Calculated properties

formula	space group	case	functional	remark	result	measured
AlN	F-43m	at 16 GPa	HSE	-	theoretical E_gap 4.70 eV	AlN (zincblende, F-43m) at ambient pressure: band gap = 5.34 eV
tetragonal Mg₅STe₄	#119	-	GGA-PBEsol	-	Θ_D (elastic) 197.1 K	-
CaMn2Bi2	P21/m	-	GGA-PBEsol	not the ground state	a 7.531 angstrom; lattice parameter b 4.058 angstrom; c-axis length 7.722 angstrom; mass density 8.038 g/cc; mean NN distance 2.820 angstrom; angle between the a and c axes of the conventional cell 96.16 °	-
C40 CrSi₂	#180	-3% biaxial strain in the (0001) plane	PET-MAD-S 1.6 (machine-learned potential)	-	elastic strain energy 26.99 meV/atom; average in-plane stress (tensile positive) -13.49 GPa	-
monoclinic Cs₂BaSn₂Te₄	#12	-	GGA-PBEsol	-	polycrystalline transverse sound velocity 1.352 km/s; Θ_D (elastic) 130.2 K	-
tetragonal Sr₂SH₂	#139	on the lattice of Ba2SH2	DD-RSH-CAM	-	theoretical E_gap 3.74 eV	-
D03 Mn₃Ga	#225	-	LDA	not the ground state; doubtful	density of states N(E) averaged over approximately E_F ± 0.2 eV 1.159 states/eV per atom; Fermi-surface average of v_F 1.661 10⁵ m/s; spin polarization near the Fermi level 81.95 %; largest atomic spin magnetic moment 1.974 μ_B	Mn3Ga (I4/mmm): ordered moment = 3 μB (powder, for Mn, neutron diffraction)
Sc2RuCo	P4/mmm	-	HSE	-	density of states N(E) averaged over approximately E_F ± 0.2 eV 0.309 states/eV per atom; Fermi-surface average of v_F 8.220 10⁵ m/s	-
CuAu-I-type IrMn	-	-	SCAN	-	net magnetic moment μ 0.00 μ_B/atom	-
ScTiP	P4/nmm	-	MS-PBEl	-	ΔH_f -1.15 eV per atom	-
cubic LiZrRuSb	#216	-	SCAN+rVV10	-	effective mass of electrons 0.52 m_0	-
monoclinic LaNbSe₄	#13	-	r²SCAN	without LO-TO splitting	highest phonon wavenumber at q = 0 (without LO–TO splitting) 277 1/cm	-
monoclinic Al₈P₅Sb₃	#6	+2.25% biaxial strain in the (010) plane	r²SCAN	-	lowest ω_opt(Γ) (< 0 if imaginary) 52.32 1/cm	-
tetragonal BaPt₃P	#99	-	OFR2	-	density of states N(E) averaged over approximately E_F ± 0.2 eV 0.607 states/eV per atom	-
tetragonal WMn₂Pt	#123	+0.8% uniaxial strain along [110]	GGA-PBEsol	-	theoretical E_gap 0.00 eV	-
cubic Co₂AlSi	#225	-0.8% biaxial strain in the (110) plane	LDA	-	density of states N(E) averaged over approximately E_F ± 0.2 eV 0.607 states/eV per atom; Fermi-surface average of v_F 3.390 10⁵ m/s; spin polarization near the Fermi level 0.92 %; largest atomic spin magnetic moment 0.444 μ_B; elastic strain energy 1.933 meV/atom; average in-plane stress (tensile positive) -3.607 GPa	-
CsLiSnF6	P312	-	DSH	-	theoretical minimum direct band gap 12.17 eV	-
BaAu3Ga2	P6/mmm	-	r²SCAN	-	lowest ω_opt(Γ) (< 0 if imaginary) 28.69 1/cm	-
hexagonal Au₅In	#189	-	SevenNet-0 (machine-learned potential)	doubtful: it relaxed to a cell whose proportions differ from the given one's by over 8%; without LO-TO splitting	highest phonon wavenumber at q = 0 (without LO–TO splitting) 108 1/cm	-
monoclinic LaInF₄	#15	-	HSE	-	theoretical E_gap 4.00 eV	-
tetragonal MgYPt₂	#123	-	PET-MAD-S 1.6 (machine-learned potential)	-	bulk modulus 104 GPa	-
Ga4AlPAs4	R3m	-1.5% biaxial strain in the (0001) plane	HSE	-	cell volume per atom 21.9 Å3/atom	-
β-Nb₂N	-	-	MACE-MPA-0 (machine-learned potential)	-	cell volume per atom 13.8 Å3/atom	-
rhombohedral MgLu₂GeO₆	#148	-	PET-OMat-S (machine-learned potential)	-	bulk modulus 121 GPa	-
orthorhombic Nb₅Fe	#65	on the lattice of V5Fe	SCAN+rVV10	-	density of states N(E) averaged over approximately E_F ± 0.2 eV 0.543 states/eV per atom	-
MnBeZn2O4	I-42m	-	SevenNet-l3i5 (machine-learned potential)	-	cell volume per atom 11.1 Å3/atom	-
tetragonal NbNi₆Ga	#123	-	GGA-PBEsol	-	ΔH_f -0.36 eV per atom	-
tetragonal MgLaIrGe₂	#119	-	HSE03	without LO-TO splitting	highest phonon wavenumber at q = 0 (without LO–TO splitting) 314 1/cm	-
4Hb-TaS₂	#194	-2.25% biaxial strain in the (11-20) plane	HSE03	-	theoretical E_gap 0.00 eV	-
Ga2Se3S2	Cm	-	LDA	-	effective mass of electrons 0.19 m_0	-
cubic CaZrO₃	-	-	LDA	-	cell volume per atom 13.5 Å3/atom	volume = 12.99 Å³/atom (diffraction)
CdTe	-	+1% uniaxial strain along [111]	r²SCAN	-	a 6.568 angstrom; mass density 5.628 g/cc; mean NN distance 2.842 angstrom; shortest Cd nearest-neighbour distance 2.842 angstrom; maximum distance from Cd to its first-shell neighbors 2.849 angstrom; mean lateral strain ε_lat -0.288 %	unstrained CdTe (cubic, F-43m): density = 5.86 g/cm³; unstrained CdTe (zinc blende, F-43m): a = 6.482 Å